tungsten monocarbide (WC) (space group No. 194) was studied in PET-MAD-S 1.6 (machine-learned potential), where its atomic volume equals 10.5 Å3/atom. Measurements on WC (P-6m2) find a volume of 10.38 Å³/atom (300 K, diffraction). Pt2 Si3 (space group No. 194) was studied in AM05, where its atomic volume equals 15.7 Å3/atom.